Simulation summary

Q: What does LDA give for Sr4CrFeO6 (C2/m, no. 12) (uniaxially strained by -0.8% along [001])?
A: The highest spin magnetic moment among all atomic sites is 3.289 μB.

Task: estimate the HSE06 result for Cs2NaVClF5 (I4mm, no. 107).
Answer: highest spin magnetic moment among all atomic sites 1.869 μB

Q: What does r2SCAN give for cubic perovskite TlNiF3 (-2% equibiaxial strain in (110)) (remark: doubtful: the result may have an error that comes from the set-up or the analysis)?
A: The highest spin magnetic moment among all atomic sites is 1.723 μB.

Q: What does TM give for Na2MnF6 (P-31m, no. 162) (alternating spin-up and spin-down (10-10) planes)?
A: The highest spin magnetic moment among all atomic sites is 2.684 μB.

Q: What does HSE06 give for CoSnF6 (R-3)?
A: The highest spin magnetic moment among all atomic sites is 2.794 μB.

Q: What does MS0 give for Li2MnCl4 (I-42m) (spins parallel)?
A: The highest spin magnetic moment among all atomic sites is 4.504 μB.

Q: What does HSE06 give for LiIrF6 (R-3m, no. 166)?
A: The highest spin magnetic moment among all atomic sites is 1.377 μB.

Task: estimate the HSE06+D3(BJ) result for CuS2C2O6H6 (P-1).
Answer: highest spin magnetic moment among all atomic sites 0.806 μB

Task: estimate the LDA result for InCrFCl2 (P4/mmm) (spins up-up-down).
Answer: highest spin magnetic moment among all atomic sites 2.933 μB and energy relative to the ferromagnetically initialized state -6.290 meV per Cr atom

Task: estimate the M06-SX result for Cs2UI6 (P-3m1, no. 164).
Answer: highest spin magnetic moment among all atomic sites 2.112 μB

In experiments on LiCrS2 (phase not stated), the ordered moment is 2.26 μB (for Cr, 4.2 K).
Task: estimate the PBEsol result for LiCrS2 (C2/m, no. 12).
Answer: highest spin magnetic moment among all atomic sites 2.525 μB

Task: estimate the r2SCAN result for Cs2RuI6 (Fm-3m, no. 225) (lattice fixed to that of Rb2RuI6).
Answer: highest spin magnetic moment among all atomic sites 1.445 μB

Q: What does PBEsol+SOC give for MgVO3 (Cmcm, no. 63) (-3% equibiaxial strain in (010))?
A: The highest spin magnetic moment among all atomic sites is 0.989 μB and the maximum absolute site-resolved orbital moment m_orb is 0.023 μB.

Experimentally, Tb2O2S (P-3m1) has an ordered moment of 7.2 μB (single crystal, for Tb, 4.2 K, single-crystal neutron diffraction).
Task: estimate the PBEsol result for terbium oxysulfide (Tb2O2S) (I4/mmm, no. 139).
Answer: highest spin magnetic moment among all atomic sites 5.800 μB

Task: estimate the r2SCAN result for NiIn2SnO6 (R3, no. 146).
Answer: highest spin magnetic moment among all atomic sites 1.693 μB

Experimentally, NiTiO3 (R-3) has an ordered moment of 2.25 μB (powder, for Ni, neutron diffraction).
Q: What does r2SCAN give for nickel titanate (NiTiO3) (R32, no. 155) (ordered, space group R32, 88% unlike pairs) (remark: not the ground state)?
A: The highest spin magnetic moment among all atomic sites is 1.630 μB.

Q: What does rev-vdW-DF2 give for FeGeO2 (Cm, no. 8)?
A: The highest spin magnetic moment among all atomic sites is 3.124 μB.

Experiment gives Fe3Ge (hexagonal kagome, Mn3Sn type, P63/mmc) an ordered moment of 2 μB (for Fe).
Q: What does PBEsol give for D019 Fe3Ge (P63/mmc) (spins up-up-down-down)?
A: The highest spin magnetic moment among all atomic sites is 1.849 μB and the energy relative to the FM-initialized state is 55.69 meV per Fe atom.

Task: estimate the HSE06 result for Sb4MnSe8 (R-3m) (remark: doubtful: the run may have ended in a false, metastable or unconverged electronic or spin state).
Answer: highest spin magnetic moment among all atomic sites 4.306 μB

Task: estimate the PBEsol result for LiLu2OsO6 (P2_1/c, no. 14) (lattice fixed to that of LiLa2OsO6).
Answer: highest spin magnetic moment among all atomic sites 2.026 μB

Q: What does HSE03 give for CsKUBr6 (F-43m, no. 216) (+1.5% equibiaxial strain in (111)) (remark: doubtful: the cells may be in different spin or electronic states, so their differences needn't come from the stated change)?
A: The highest spin magnetic moment among all atomic sites is 2.043 μB.

Task: estimate the HSE06+D3(BJ) result for CuAgIrBr6 (R3, no. 146) (-1.2% equibiaxial strain in (0001)).
Answer: highest spin magnetic moment among all atomic sites 0.369 μB

Task: estimate the PBEsol result for Na2VS2F (C2/m, no. 12) (+1.12% shear deformation between [010] and [100]) (remark: doubtful: the result may have an error that comes from the set-up or the analysis).
Answer: highest spin magnetic moment among all atomic sites 1.415 μB

Q: What does HSE06 give for copper molybdate (CuMoO4) (Cmcm, no. 63) (uniaxially strained by +2.4% along [100], zero transverse strain)?
A: The highest spin magnetic moment among all atomic sites is 0.770 μB, the E_strained − E_unstrained is 4.733 meV per atom and the axial stress under uniaxial loading (tensile positive) is 5.045 GPa.